HoAl2 (Fd-3m): calculated and measured properties

### Density
| source | value | notes |
|---|---|---|
| lab | 6.095 g/cm³ | X-ray density |
| DFT-PBEsol | 6.21 g/cm³ | calculated |
| DFT-r2SCAN | 6.12 g/cm³ | calculated |

### Melting point
| source | value | notes |
|---|---|---|
| lab | 1803 K | - |
| PET-OMat corrected by r²SCAN, by thermodynamic integration | 1916 K | calculated |
| PET-OMat corrected by PBEsol, by thermodynamic integration, by a potential corrected by DFT | 1822 K | calculated |